First-principles data

With rev-vdW-DF2, we obtain for an ordered monolayer of the amine C4H11N (R-NH2 → RNH2*, R = butyl) on clean copper (111) surface (Γ = 5.21 molecules nm⁻², 2/cell) (remark: this kind of calculation missed its lab check; such changes were mostly too negative; not every molecule is bonded to the surface) a work function shift ΔΦ on coating of -2.09 eV.

Calculations on V_O with added Se near the a-Al2O3/a-InGaZnO4 interface (0.6 Å into the a-Al2O3 from interface 1) with HSE06 (remark: one site in one model) yield a total spin magnetisation in charge state 0 of 0.00 μB, a minimum bond length at the Se atom (Se–Al bond), charge state 0 of 2.465 Å and an IAO charge on the selenium atom (q = 0) of -0.30 e.

Calculations on a ruthenium adatom on niobium (100) with r²SCAN+rVV10 (remark: this method missed its lab check on metal adatoms) yield an atomic adsorption energy with respect to the isolated atom (negative means binding) of -7.421 eV.

With B3LYP-D4/C-PCM, we obtain for the second intermediate in the H2SO4-assisted hydrolysis of the Si–N bond of SiF3-N(SiH3)2 (silicon nitride cluster model) in aqueous solution (3 further explicit waters, etchant at 1 mol/L, its parts already together, associative path; at this point: adduct) a Si–N_LG distance (LG: leaving group) of 1.962 Å, an interatomic distance between Si and O in the new bond of 1.672 Å and a ∠(new ligand–central atom–leaving group) of 86 degrees.

Calculations on RuO4 adsorbed on amorphous Si3N4 with surface densities of 4.3 NH2 and 4.3 NH per nm² (surface cell area 1.16 nm²) with optB88-vdW//r²SCAN+rVV10 (remark: not checked against measurements; an electron probably moves on adsorption; its electronic state is in doubt; one patch of a glass that a learned potential made; the slab has a lower form) yield a molecular adsorption energy, E(surface + molecule) − E(surface) − E(molecule) of -0.89 eV.

Calculations on an ordered monolayer of the amine C4H11N (R-NH2 → RNH2*, R = butyl) on bare (111) surface of Cu2O (Γ = 4.84 molecules nm⁻², 3/cell) with r²SCAN+rVV10 on rev-vdW-DF2 geometries (remark: this kind of calculation missed its lab check; such changes were mostly too negative; a non-stoichiometric surface may be more stable; not every molecule is bonded to the surface; includes a rearrangement of the surface) yield a ΔΦ (vacuum level shift, no band bending) of -2.53 eV.

Calculations on N_O in amorphous In-Ga-Zn-O (In:Ga:Zn = 3:2:1) (O site with bonds of 1.91 Å to Ga, 2.17 and 2.21 Å to In and 2.24 Å to Zn before substitution) with HSE06 (relaxed in HSE06) (remark: a learned potential made the glass; not checked against measurements, and a related check on crystals missed; one site in one model) yield an effective correlation energy U of 0.12 eV.

With RPBE//rev-vdW-DF2, we obtain for the reaction Hacac* → acac* + H* on Si-terminated MnP-type RhSi(011) (axes b < a < c) (Hacac: acetylacetone (enol), acac: acetylacetonate) (remark: the barrier may be too low, as DFT didn't follow the whole path) a transition-state energy relative to the adsorbed reactant of 0.54 eV and a transition-state energy referenced to the vapour-phase reactant of 0.40 eV.

Calculations on a Zr atom (in C8H24N4Zr; bonded to 4 N, and to Cl of the surface) of reacted Zr(NMe2)4 (split into C6H18ClN3Zr (with Cl from the slab, with no bond to the surface) and C2H6N (on Si)) on Si(100)-(2×1), with one Cl on each dimer atom (coverage 0.85 per nm²) with r²SCAN on r²SCAN+rVV10 geometries (remark: other products may be lower) yield a Zr Bader charge (ground state) of 2.32 e, a Bader charge of Zr with the core hole (hole charge included) of 2.23 e and an extra electrons in the adsorbate's Bader volumes with the core hole relative to the ground state (overestimate of charge transfer) of 0.23.

With r²SCAN+rVV10, we obtain for the etch step *MoOF3 + *F → MoOF4(g) (the Mo is an adatom, and takes F from the terrace) on Mo(110) + 3.6 F nm⁻² (terrace) (1.12 nm² supercell) (remark: other bonds change too; the saddle may be that of another motion) a zero-point energy correction to the barrier height of 0.02 eV.

With B2GP-PLYP-D3(BJ)//ωB97X-D3(BJ), we obtain for the gas-phase dissociative electron attachment e⁻ + SiOCl(OH) → SiOCl⁻ + OH (remark: not checked against measurements) a thermodynamic threshold (T = 0 K) of 2.11 eV.

Calculations on an O atom (bonded to 1 In, 1 Ga and 1 Zn at 1.85 to 2.04 Å) in low-density amorphous InGaZnO4 (5.53 g/cm³) (pristine, quenched model 5) with r²SCAN (remark: such values missed their lab check; a learned potential made the glass; the sign means little, as η is near 1) yield a ¹⁷O quadrupole coupling C_Q (eQV_zz/h) of 4.50 MHz and an electric-field-gradient (EFG) asymmetry η of 0.98.

With transition-state theory on RPBE//r²SCAN+rVV10, we obtain for the etch step (*Ge)2(*GeH)GeH + HBr(g) → (*Ge)2(*GeH)GeBr + H2(g) (HBr replacing H) on hydrogen-passivated Ge(100)-2×1 surface with one hydrogen atom on each dimer atom (cell area 1.28 nm²) (remark: r2SCAN+rVV10 missed its lab check on barriers; a lower path may exist) a base-10 logarithm of the reaction rate in s⁻¹ per unoccupied site, starting from the gaseous reactant at 1 Torr and 25 °C of -16.9, a base-10 logarithm of the reaction rate in s⁻¹ per unoccupied site, starting from the gaseous reactant at 1 Torr and 250 °C of -8.2 and a base-10 logarithm of the reaction rate in s⁻¹ per unoccupied site, starting from the gaseous reactant at 1 Torr and 600 °C of -3.4.

With HSE06, we obtain for interstitial H in amorphous In-Ga-Zn-O with an In:Ga:Zn atomic ratio of 1:1:2 (mean over 5 sites in a 1 Ga + 1 Zn environment) (remark: a learned potential made the glass; probably too shallow; leaves out levels buried in the valence band) a filled H KS level vs. CBM, -1 charge state of -2.04 eV.

With HSE06, we obtain for a Ge dopant on a P site (GeP) in zinc-blende InP (charge-state-specific ground-state geometry) a formation energy relative to the unstrained crystal at -1.5% hydrostatic volume strain, defect charge 0 of 51 meV, a formation energy relative to the unstrained crystal at +1.5% hydrostatic volume strain, defect charge 0 of -52 meV, a change in defect formation energy at -2% biaxial strain in the (001) plane, most favorable orientation, charge state 0 of -2 meV, a change in defect formation energy at +2% biaxial strain in the (001) plane, most favorable orientation, charge state 0 of -128 meV, a ΔE_form (-1% strain, uniaxial stress ∥ [110], q = 0, most stable orientation) of -24 meV and a ΔE_form (+1% strain, uniaxial stress ∥ [110], q = 0, most stable orientation) of -32 meV.

With TASK, we obtain for interstitial H near the interface of amorphous Al2O3 on amorphous InGa3Zn2O8 (0.6 Å into the amorphous InGa3Zn2O8 from interface 1, bonded to 1 O at charge +1, bonded to 1 Zn at charge -1) (remark: one site in one model; the same calculation in HSE06 missed its lab check) a spacing of the (q/q−1) and (q+1/q) charge transition levels, U_eff = ε(q/q−1) − ε(q+1/q), at q = 0 of -3.78 eV.

Calculations on a 3-atom Ag cluster on Ru(0001), with a quarter layer of O in hcp hollows (2×2) (lowest form found, unreacted with the surface) with RPBE (remark: the same calculation in r2SCAN+rVV10 missed its lab check) yield a per-atom dissociation energy of the supported cluster into isolated adatoms of 0.07 eV, an energy cost of splitting off one atom as an isolated adatom of 0.20 eV, an excess energy per atom relative to the bulk metal of 0.27 eV and an E_b/n relative to isolated gas-phase atoms (positive = bound) of 1.75 eV.

With optB88-vdW//rev-vdW-DF2, we obtain for SiI3 adsorbed on Si-terminated t-MoSi2(112) (remark: the same calculation in rev-vdW-DF2 missed its lab check) a formation energy taking HI(g), SiH4(g) and H2(g) as reference states of -3.73 eV.

With PBEsol, we obtain for a rutile TiO2 supercell (8 formula units) containing 1 oxygen vacancy and 2 Al substituting for Ti (most stable configuration found, pseudomorphic (001) film on RuO2, Cm symmetry, parent rutile axes a ≤ b, monodomain, 0 K, fixed strain) (remark: the same calculation in r2SCAN+rVV10 missed its lab check; undoped rutile TiO2 comes out much too soft) a lowest principal static k-value of 28.8, a principal static dielectric constant ε_2 (ε_1 ≤ ε_2 ≤ ε_3) of 33.3 and a static dielectric constant ε_s (largest principal component) of 72.9.

Calculations on a polar o-phase (Pca21) ZrO2 (111) film with 5 layers of metal ions and vacuum on both sides (1×2 slab, polar c axis, OH⁻ and H⁺ adsorbed on the positive and negative faces respectively, 1 of each per 92 Å² cell) with r²SCAN+rVV10 (remark: not checked against measurements) yield an average M–(μ_2-OH) bond length at the P+ surface of 2.28 Å and an average Bader charge of OH coordinated to 2 cations on the positively polarized surface of -0.70 e.

Calculations on an isolated neutral Ge–Y atom pair (lowest electronic state found, positive when Y carries the partial positive charge) with scalar-relativistic r²SCAN yield a dipole moment at R = 2.2 Å of 5.15 D.

Calculations on crystalline Ni(C5H5)2 (molecular crystal, P21/c, Z = 2 (primitive cell), ordered model of the disordered structure) with r²SCAN+rVV10//rev-vdW-DF2 (remark: the same calculation in rev-vdW-DF2 missed its lab check on differences between like compounds; melting and decomposition are ignored) yield a log₁₀(P_sat/Pa) at 0 °C of -1.1, a log₁₀(P_sat/Pa) at 25 °C of 0.2, a log₁₀(P_sat/Pa) at 50 °C of 1.3, a log₁₀(P_sat/Pa) at 100 °C of 3.0 and a subl. temp. (VP = 1 mmHg) of 346 K.

Calculations on gaseous FeBr2(CO)4⁻ (doublet, anion of: dibromotetracarbonyliron) with ωB97X-D3(BJ) yield an iron–bromine distance (centre to ligand) of 2.795 Å, an iron–carbon distance (centre to ligand) of 1.854 Å, a bond angle ∠(Br–Fe–Br) of 180 degrees, a minimum bond angle θ(Br–Fe–C) of 89 degrees, a largest Br–Fe–C bond angle of 91 degrees and a θ_min(C–Fe–C) of 90 degrees.

With scalar-relativistic Hartree-Fock, we obtain for an isolated neutral Ta–Bi atom pair (lowest-energy state found, with respect to the isolated atoms) (remark: not checked against measurements) an interatomic potential energy U(r) at r = 0.45 Å of 7977.6 eV, an interatomic potential energy U(r) at r = 0.5 Å of 5544.5 eV, an interatomic potential energy U(r) at r = 0.6 Å of 2862.2 eV, an interatomic potential energy U(r) at r = 0.7 Å of 1597.4 eV, an interatomic potential energy U(r) at r = 0.8 Å of 934.2 eV and an interatomic potential energy U(r) at r = 0.9 Å of 568.4 eV.

With r²SCAN, we obtain for Ni substituting for Al at the coincidence interface of NiAl(110) with Si-terminated 3C-SiC(111) (one antisite atom per 1.16 nm², matched at 10:14 surface cells, rotated by 10.9°, SiC strained by 1.4% and -0.6%) (remark: not checked against measurements; an idealized interface, with no sites tried inside the SiC) a ΔE_seg for the lowest-energy segregation site, bulk NiAl substitutional reference (negative = attractive) of -0.39 eV.

Calculations on Hf on Mo's site in free-standing monolayer 2H-MoTe2 with HSE06 (remark: such sites, shapes and spins missed their lab check) yield a nearest-neighbour Hf–Te distance in charge state +1 of 2.83 Å, a Bader charge of the Hf atom in charge state +1 of 1.71 e, a nearest-neighbour Hf–Te distance in charge state 0 of 2.81 Å, a Bader charge of the Hf atom in charge state 0 of 1.69 e, a total spin moment, charge state -1 of 1 μB and a nearest-neighbour Hf–Te distance in charge state -1 of 2.80 Å.

With r²SCAN, we obtain for NbSn2 (space group Fddd) (lattice constants ordered as a < b < c) an a-axis length of 5.699 Å, a b of 9.882 Å and a unit-cell edge length c of 19.204 Å. In the lab, it shows a = 5.626, b = 9.874, c = 19.116 Å (diffraction, on the paper's own axes).

With r²SCAN, we obtain for the Σ3 (55-4)/(-1-18)[1-10] asymmetric tilt grain boundary in bcc W (remark: not checked against measurements) a W_sep of 6.54 J/m2.

With LDA, we obtain for a rocksalt (RS) GaN supercell with 12.5 substitutional Zn atoms per 100 cation sites and 4.17 compensating vacancies per 100 N sites (unstressed, disorder represented by a single Ga42Zn6N46 quasirandom cell) (remark: not checked against measurements) an a-axis lattice parameter of 4.214 Å.

With PBEsol, we obtain for the band of the rock of CH3 bonded to Si (mixed with the antisymmetric Si-C stretch of CH3 bonded to Si; the 2nd highest in wavenumber of 3 such; 2 modes per cell) at the reacting site after the step O-H* + SiMe3(NMe2) → O-SiMe3* + HNMe2 on hydroxylated monoclinic HfO2(001), with 7.6 bridging OH per nm² (1.1 nm² cell) (remark: not checked against measurements; the product may have lower forms; rough, from few k-points) an in-plane infrared intensity I_x + I_y per cell of 90 km/mol.

Calculations on the gas-phase dissociative electron attachment e⁻ + SiMe2(OH) → SiMe2⁻ + OH with B2GP-PLYP-D3(BJ)//ωB97X-D3(BJ) (remark: not checked against measurements) yield a thermodynamic threshold (T = 0 K) of 3.94 eV.

Calculations on chain-C6 adsorbed on Rh(211) (chain-C6: a chain of bare carbon atoms) with rev-vdW-DF2 yield a Bader charge on the adsorbate (net) of -1.34 e, an adsorption-induced work function change at a coverage of one adsorbate per 1.07 nm² of 0.11 eV and a maximum harmonic vibrational wavenumber of the adsorbate of 1260 cm⁻¹.